Ag3Al in Imm2
functional: PET-OMat-S (machine-learned potential)
remark: without LO-TO splitting
highest phonon wavenumber at q = 0 (without LO–TO splitting): 223 1/cm

RbKH2I4 in I222
functional: DFT-HSE06
remark: without LO-TO splitting
highest phonon wavenumber at q = 0 (without LO–TO splitting): 685 1/cm

InGaSe2 in P3m1, at 2 GPa
functional: PET-MAD-S 1.6+D3(BJ) (machine-learned potential)
remark: without LO-TO splitting
highest phonon wavenumber at q = 0 (without LO–TO splitting): 277 1/cm

WFe₃ in Pm3̄m, no. 221
functional: MACE-MPA-0 (machine-learned potential)
remark: without LO-TO splitting
highest phonon wavenumber at q = 0 (without LO–TO splitting): 191 1/cm

Cd₄MnSe₂Te₃ in Imm2, no. 44
functional: DFT-r2SCAN
remark: not the ground state; without LO-TO splitting
highest phonon wavenumber at q = 0 (without LO–TO splitting): 198 1/cm

SnGeSi₄ in P3m1, no. 156, +0.8% uniaxial strain along [0001]
functional: PET-MAD-S 1.6 (machine-learned potential)
remark: without LO-TO splitting
highest phonon wavenumber at q = 0 (without LO–TO splitting): 492 1/cm

GeTiO4 in Cc
functional: DFT-r2SCAN
remark: without LO-TO splitting
highest phonon wavenumber at q = 0 (without LO–TO splitting): 1023 1/cm

Nb3Pd in Pm-3n, on the lattice of V3Pd
functional: DFT-r2SCAN
remark: without LO-TO splitting
highest phonon wavenumber at q = 0 (without LO–TO splitting): 342 1/cm

MnAu₄ in I4/m, no. 87
functional: PET-OMat-S (machine-learned potential)
remark: without LO-TO splitting
highest phonon wavenumber at q = 0 (without LO–TO splitting): 151 1/cm

CdHg₄S₄Se in R3m, no. 160
functional: Stillinger-Weber (force field)
remark: without LO-TO splitting
highest phonon wavenumber at q = 0 (without LO–TO splitting): 349 1/cm

Ca2HfTaSb4 in P2/m
functional: MACE-MPA-0 (machine-learned potential)
remark: without LO-TO splitting
highest phonon wavenumber at q = 0 (without LO–TO splitting): 199 1/cm

Ti₂GeC in R3m, no. 160
functional: PET-OMat-S (machine-learned potential)
remark: without LO-TO splitting
highest phonon wavenumber at q = 0 (without LO–TO splitting): 627 1/cm

InGaPSb in R3m, +2.4% uniaxial strain along [0001]
functional: DFT-PBEsol
remark: without LO-TO splitting
highest phonon wavenumber at q = 0 (without LO–TO splitting): 309 1/cm

CaScLi₂Ga₂ in P3̄m1, no. 164, on the lattice of CaScCu2Ga2
functional: DFT-r2SCAN
remark: without LO-TO splitting
highest phonon wavenumber at q = 0 (without LO–TO splitting): 484 1/cm

Be3Hg2Se3Te2 in Cm
functional: DFT-PBEsol
remark: without LO-TO splitting
highest phonon wavenumber at q = 0 (without LO–TO splitting): 510 1/cm

SrPt₂Cd₃ in P6/mmm, no. 191
functional: DFT-HSE06
remark: without LO-TO splitting
highest phonon wavenumber at q = 0 (without LO–TO splitting): 197 1/cm

MgScCu₄ in F4̄3m, no. 216
functional: DFT-PBEsol
remark: without LO-TO splitting
highest phonon wavenumber at q = 0 (without LO–TO splitting): 310 1/cm

GaNbO₄ in F4̄3m, no. 216
functional: DFT-r2SCAN
remark: without LO-TO splitting
highest phonon wavenumber at q = 0 (without LO–TO splitting): 1031 1/cm

Li₂TlAsI₆ in R3̄, no. 148
functional: DFT-PBEsol
remark: without LO-TO splitting
highest phonon wavenumber at q = 0 (without LO–TO splitting): 250 1/cm

V4Rh in I4/m
functional: DFT-r2SCAN
remark: without LO-TO splitting
highest phonon wavenumber at q = 0 (without LO–TO splitting): 314 1/cm

In₅AlAs₃Bi₃ in P3m1, no. 156
functional: DFT-PBEsol
remark: without LO-TO splitting
highest phonon wavenumber at q = 0 (without LO–TO splitting): 334 1/cm

Sn₂Ge₃SeTe₄ in R3m, no. 160, -0.8% biaxial strain in the (11-20) plane
functional: r2SCAN+rVV10
remark: without LO-TO splitting
highest phonon wavenumber at q = 0 (without LO–TO splitting): 177 1/cm

ZnO in P3m1, no. 156
functional: rigid-ion Morse (force field)
remark: without LO-TO splitting
highest phonon wavenumber at q = 0 (without LO–TO splitting): 669 1/cm
lab value: ZnO (P63mc): highest zone-centre phonon = 551.7 cm⁻¹ (single crystal, 10 K, inelastic neutron scattering)

ordered W₀.₅Mo₀.₅Pt in P4/mmm, no. 123, on the lattice of WMoRh2
functional: DFT-r2SCAN
remark: without LO-TO splitting
highest phonon wavenumber at q = 0 (without LO–TO splitting): 246 1/cm